First-principles data

Compound	Space group	System	Theory	E_f [eV/atom]	observed
KAlTe2	I4/mcm	-	r2SCAN	-0.96	-
Hg₁₅O₂	R3̄m	no spin	r²SCAN+rVV10	-0.06	-
Ca4ICl3F4	P4mm	-	vdW-DF3-opt2	-3.27	-
BaPbBr2Cl2	Pc	-	r2SCAN	-2.00	-
caesium cyanate	Ima2	-	r2SCAN	-1.09	-
Zn₂NBr	Pna2₁	-	r²SCAN+rVV10	-0.52	-
Li₂In₃	P3̄m1	-	r2SCAN	-0.23	-
Hf3TiC2Cl4	P3m1	-	r²SCAN+rVV10	-1.71	-
Sr₂AuO₃	C2/m	-	r2SCAN	-2.10	-
NaSrPdH3	Imm2	-	r2SCAN	-0.37	-
KBaNbO₄	Cm	-	r2SCAN	-2.88	-
gallium orthovanadate	I4₁md	-	r2SCAN	-2.23	-
LiCu₅Al₃	P6̄2m	-	r2SCAN	-0.16	-
Ni₃CuN	Pm3̄m	-	r2SCAN	-0.02	-
RbAu₄In₂	I4/mcm	-	r²SCAN+rVV10	-0.28	-
ordered In₀.₅Ga₀.₅S	Cm	-	r²SCAN+rVV10	-0.69	-
TlPb₃S₄	Cmmm	-	r2SCAN	-0.55	-
Nb₅B₃C	Cmcm	-	r2SCAN	-0.69	-
NbMo₂Ga	P4₂/mmc	-	r2SCAN	-0.22	-
In₂Ta₄O₁₁	R3̄c	-	r2SCAN	-2.69	-
LaNi₃B₂	P6/mmm	-	r2SCAN	-0.31	-
MoCrB₂	I4̄m2	-	r2SCAN	-0.46	-
BiInS3	R3m	-	rev-vdW-DF2	-0.46	-
NaPaO₃	R3̄	-	PBEsol	-3.04	-
As₂O₃Te₂Cl₈	P4̄3m	-	r²SCAN+D4	-0.91	-
barium fluorotitanate	R3̄m	-	r²SCAN+rVV10	-4.01	-
lithium zinc phosphide	F4̄3m	-	vdW-DF3-opt2	-0.58	-
Nd₂TcN₃	Immm	-	r²SCAN+rVV10	-1.26	-
Zr₂SbN	P6₃/mmc	-	r²SCAN+rVV10	-1.30	-
CrB-type strontium monosilicide	-	-	r2SCAN	-0.55	formation enthalpy -103.4 kJ/mol, or -0.5358 eV/atom (powder, 298 K, Knudsen effusion mass spectrometry and weight loss)
Ca₂MnAs₂	Cmc2₁	-	r2SCAN	-1.17	-
Ba₄HgGa	P4/mmm	-	r2SCAN	-0.38	-